DFT (PBE) predicts that CoRu₂Ta (P4/mmm) has a single-crystal elastic constant C13 of 222.2 GPa, a single-crystal elastic constant C33 of 366.0 GPa, a single-crystal elastic constant C44 of 175.9 GPa, a Poisson's ratio (Voigt–Reuss–Hill average) of 0.299, a longitudinal acoustic velocity (polycrystalline average) of 5.726 km/s and an isotropic aggregate V_S of 3.068 km/s.

DFT (PBEsol) predicts that CdKCsSe₂ (P-4m2) has a single-crystal elastic constant C13 of 19.34 GPa, a single-crystal elastic constant C33 of 50.71 GPa, a single-crystal elastic constant C44 of 6.10 GPa, a Poisson's ratio (Voigt–Reuss–Hill average) of 0.353, a longitudinal acoustic velocity (polycrystalline average) of 2.971 km/s and an isotropic aggregate V_S of 1.416 km/s.

DFT (PBEsol) predicts that AlGa₃In₂N₆ (P3m1) has a single-crystal elastic constant C13 of 96.33 GPa, a single-crystal elastic constant C33 of 337.8 GPa, a single-crystal elastic constant C44 of 64.28 GPa, a Poisson's ratio (Voigt–Reuss–Hill average) of 0.293, a H_V (empirical estimate) of 12.10 GPa and a longitudinal acoustic velocity (polycrystalline average) of 6.714 km/s.

r²SCAN+rVV10 predicts that tetragonal ferrous sulfide has a single-crystal elastic constant C13 of 21.96 GPa, a single-crystal elastic constant C33 of 39.83 GPa, a single-crystal elastic constant C44 of 13.68 GPa and a Poisson's ratio (Voigt–Reuss–Hill average) of 0.259.

DFT (PBE) gives Y₂GaInN₄ (P-42m) a single-crystal elastic constant C13 of 102.3 GPa, a single-crystal elastic constant C33 of 147.2 GPa and a single-crystal elastic constant C44 of 40.93 GPa.

PBE+D3(BJ) predicts that titanium(IV) sulfide (P-3m1) has a single-crystal elastic constant C13 of 12.29 GPa, a single-crystal elastic constant C33 of 58.01 GPa, a single-crystal elastic constant C44 of 21.09 GPa and a Poisson's ratio (Voigt–Reuss–Hill average) of 0.193.

GFN1-xTB (tight binding) predicts that PbGeSi₄N₈ (R3m) has a single-crystal elastic constant C13 of 96.79 GPa, a single-crystal elastic constant C33 of 361.1 GPa and a single-crystal elastic constant C44 of 140.4 GPa.

DFT-LDA gives wurtzite AlSb (P63mc) a single-crystal elastic constant C13 of 26.97 GPa, a single-crystal elastic constant C33 of 119.0 GPa, a single-crystal elastic constant C44 of 25.38 GPa, a Poisson's ratio (Voigt–Reuss–Hill average) of 0.265, a H_V (empirical estimate) of 4.755 GPa and a longitudinal acoustic velocity (polycrystalline average) of 4.755 km/s. In the lab, AlSb (F-43m) shows a Poisson's ratio of 0.268 (isotropic average of measured elastic constants), a Knoop hardness of 4 GPa and a longitudinal speed of sound of 4.85 km/s (298 K).

DFT (PBE) predicts that AlGa₂PAs₂ (I-4m2) has a single-crystal elastic constant C13 of 47.32 GPa, a single-crystal elastic constant C33 of 109.3 GPa, a single-crystal elastic constant C44 of 54.47 GPa, a Poisson's ratio (Voigt–Reuss–Hill average) of 0.236, a H_V (empirical estimate) of 6.550 GPa and a longitudinal acoustic velocity (polycrystalline average) of 5.446 km/s.

DFT (PBEsol) gives wurtzite AlAs (P63mc) a single-crystal elastic constant C13 of 35.75 GPa, a single-crystal elastic constant C33 of 147.5 GPa, a single-crystal elastic constant C44 of 31.34 GPa, a Poisson's ratio (Voigt–Reuss–Hill average) of 0.271, a H_V (empirical estimate) of 5.871 GPa and a longitudinal acoustic velocity (polycrystalline average) of 5.780 km/s. Experimentally, AlAs (F-43m) has a longitudinal speed of sound of 5.7 km/s (approximate, derived from GaAs/AlAs superlattice line frequencies with elastic model, along growth axis, Raman folded acoustic phonons). Experimentally, AlAs (zincblende, F-43m) has a Poisson's ratio of 0.3 and a Knoop hardness of 505 kgf/mm² (300 K).

PBE+D3(BJ) predicts that Al2SeS (P-6m2) has a single-crystal elastic constant C13 of 10.26 GPa, a single-crystal elastic constant C33 of 36.25 GPa, a single-crystal elastic constant C44 of 9.17 GPa and a Poisson's ratio (Voigt–Reuss–Hill average) of 0.248.

DFT (PBE) predicts that Mg2ZrTiS6 (R3) has a single-crystal elastic constant C13 of 46.77 GPa, a single-crystal elastic constant C33 of 112.5 GPa, a single-crystal elastic constant C44 of 28.87 GPa, a Poisson's ratio (Voigt–Reuss–Hill average) of 0.310, a longitudinal acoustic velocity (polycrystalline average) of 6.075 km/s and an isotropic aggregate V_S of 3.190 km/s.

DFT (PBE) gives Al₅GaN₆ (P31m) a single-crystal elastic constant C13 of 93.21 GPa, a single-crystal elastic constant C33 of 363.0 GPa, a single-crystal elastic constant C44 of 106.6 GPa, a Poisson's ratio (Voigt–Reuss–Hill average) of 0.243, a H_V (empirical estimate) of 17.88 GPa and a longitudinal acoustic velocity (polycrystalline average) of 9.714 km/s.

DFT (PBEsol) gives CdZnTe2 (P3m1) a single-crystal elastic constant C13 of 28.31 GPa, a single-crystal elastic constant C33 of 86.81 GPa, a single-crystal elastic constant C44 of 14.63 GPa, a Poisson's ratio (Voigt–Reuss–Hill average) of 0.327, a longitudinal acoustic velocity (polycrystalline average) of 3.423 km/s and an isotropic aggregate V_S of 1.737 km/s.

DFT (PBEsol) predicts that ZnNiGe₂ (P-3m1) has a single-crystal elastic constant C13 of 54.12 GPa, a single-crystal elastic constant C33 of 196.5 GPa, a single-crystal elastic constant C44 of 43.13 GPa, a Poisson's ratio (Voigt–Reuss–Hill average) of 0.322, a longitudinal acoustic velocity (polycrystalline average) of 4.631 km/s and an isotropic aggregate V_S of 2.375 km/s.

DFT-LDA predicts that ScTaO4 (I-4m2) has a single-crystal elastic constant C13 of 132.0 GPa, a single-crystal elastic constant C33 of 196.8 GPa, a single-crystal elastic constant C44 of 31.34 GPa, a Poisson's ratio (Voigt–Reuss–Hill average) of 0.363, a longitudinal acoustic velocity (polycrystalline average) of 6.484 km/s and an isotropic aggregate V_S of 3.005 km/s.

DFT (PBE) predicts that K₃IBr₂ (P-3m1) has a single-crystal elastic constant C13 of 9.22 GPa, a single-crystal elastic constant C33 of 18.63 GPa and a single-crystal elastic constant C44 of 9.32 GPa.

DFT (PBE) predicts that tungsten monophosphide (P-6m2) has a single-crystal elastic constant C13 of 172.5 GPa, a single-crystal elastic constant C33 of 513.9 GPa and a single-crystal elastic constant C44 of 173.9 GPa.

DFT (PBEsol) predicts that Hf₃Si₃N₈ (R3) has a single-crystal elastic constant C13 of 85.81 GPa, a single-crystal elastic constant C33 of 373.1 GPa, a single-crystal elastic constant C44 of 72.81 GPa, a Poisson's ratio (Voigt–Reuss–Hill average) of 0.295, a longitudinal acoustic velocity (polycrystalline average) of 5.889 km/s and an isotropic aggregate V_S of 3.176 km/s.

DFT (PBE) predicts that CdZn (P-6m2) has a single-crystal elastic constant C13 of 43.55 GPa, a single-crystal elastic constant C33 of 41.68 GPa, a single-crystal elastic constant C44 of 8.85 GPa, a Poisson's ratio (Voigt–Reuss–Hill average) of 0.400, a longitudinal acoustic velocity (polycrystalline average) of 2.838 km/s and an isotropic aggregate V_S of 1.159 km/s.

revPBE predicts that HfGeN2 (P4/mmm) has a single-crystal elastic constant C13 of 106.5 GPa, a single-crystal elastic constant C33 of 339.5 GPa, a single-crystal elastic constant C44 of 59.36 GPa, a Poisson's ratio (Voigt–Reuss–Hill average) of 0.303, a longitudinal acoustic velocity (polycrystalline average) of 5.534 km/s and an isotropic aggregate V_S of 2.939 km/s.

PBE+D3(BJ) predicts that MoSeTe (R3m) has a single-crystal elastic constant C13 of 19.79 GPa, a single-crystal elastic constant C33 of 61.01 GPa, a single-crystal elastic constant C44 of 27.00 GPa and a Poisson's ratio (Voigt–Reuss–Hill average) of 0.202.

DFT (PBEsol) predicts that WSiC₂ (P3m1) has a single-crystal elastic constant C13 of 130.5 GPa, a single-crystal elastic constant C33 of 496.1 GPa, a single-crystal elastic constant C44 of 72.26 GPa, a directionally averaged bare plasma frequency of 3.822 eV, an intraband plasma energy for polarisation parallel to the basal plane of 3.754 eV and a Drude plasma frequency for light polarized along c of 3.955 eV.

DFT (PBEsol) gives L10 titanium monoaluminide (fixed TiGa cell) a single-crystal elastic constant C13 of 119.1 GPa, a single-crystal elastic constant C33 of 182.2 GPa, a single-crystal elastic constant C44 of 138.2 GPa, a Poisson's ratio (Voigt–Reuss–Hill average) of 0.273, a longitudinal acoustic velocity (polycrystalline average) of 7.688 km/s and an isotropic aggregate V_S of 4.298 km/s. As measured, unstrained TiAl (γ, P4/mmm) has a Poisson's ratio of 0.238.

DFT-LDA gives NiAs-type titanium monoarsenide (NiAs-type input structure) a single-crystal elastic constant C13 of 123.8 GPa, a single-crystal elastic constant C33 of 224.3 GPa, a single-crystal elastic constant C44 of 135.0 GPa, a Poisson's ratio (Voigt–Reuss–Hill average) of 0.273, a longitudinal acoustic velocity (polycrystalline average) of 6.176 km/s and an isotropic aggregate V_S of 3.452 km/s.

DFT (PBE) gives Cd3Zn3SSe5 (P3m1) a single-crystal elastic constant C13 of 32.82 GPa, a single-crystal elastic constant C33 of 96.66 GPa, a single-crystal elastic constant C44 of 16.24 GPa, a Poisson's ratio (Voigt–Reuss–Hill average) of 0.331, a longitudinal acoustic velocity (polycrystalline average) of 3.864 km/s and an isotropic aggregate V_S of 1.944 km/s.

PW91 predicts that GaIn₂Lu (P4/mmm) has a single-crystal elastic constant C13 of 46.39 GPa, a single-crystal elastic constant C33 of 84.48 GPa, a single-crystal elastic constant C44 of 27.00 GPa, a Poisson's ratio (Voigt–Reuss–Hill average) of 0.316, a longitudinal acoustic velocity (polycrystalline average) of 3.257 km/s and an isotropic aggregate V_S of 1.690 km/s.

PBE+D3(BJ) predicts that Zn₂Cl₃Br (P3m1) has a single-crystal elastic constant C13 of 7.77 GPa, a single-crystal elastic constant C33 of 23.14 GPa and a single-crystal elastic constant C44 of 4.99 GPa.

DFT (PBEsol) predicts that K₃ClI₂ (P-3m1) has a single-crystal elastic constant C13 of 10.82 GPa, a single-crystal elastic constant C33 of 19.67 GPa, a single-crystal elastic constant C44 of 11.04 GPa, a Poisson's ratio (Voigt–Reuss–Hill average) of 0.279, a longitudinal acoustic velocity (polycrystalline average) of 2.817 km/s and an isotropic aggregate V_S of 1.559 km/s.

DFT (PBEsol) predicts that NbTaLi₂O₆ (R-3) has a single-crystal elastic constant C13 of 102.1 GPa, a single-crystal elastic constant C33 of 283.2 GPa, a single-crystal elastic constant C44 of 110.7 GPa, a Poisson's ratio (Voigt–Reuss–Hill average) of 0.224, a longitudinal acoustic velocity (polycrystalline average) of 6.801 km/s and an isotropic aggregate V_S of 4.055 km/s.

DFT (PBE) gives HfTaC2 (P4/mmm) a single-crystal elastic constant C13 of 112.9 GPa, a single-crystal elastic constant C33 of 638.6 GPa, a single-crystal elastic constant C44 of 186.8 GPa, a Poisson's ratio (Voigt–Reuss–Hill average) of 0.202, a longitudinal acoustic velocity (polycrystalline average) of 6.465 km/s and an isotropic aggregate V_S of 3.952 km/s.

DFT (PBEsol) gives Al2PAs (R3m) a single-crystal elastic constant C13 of 42.17 GPa, a single-crystal elastic constant C33 of 153.4 GPa, a single-crystal elastic constant C44 of 37.43 GPa, a Poisson's ratio (Voigt–Reuss–Hill average) of 0.272, a H_V (empirical estimate) of 6.421 GPa and a longitudinal acoustic velocity (polycrystalline average) of 6.660 km/s.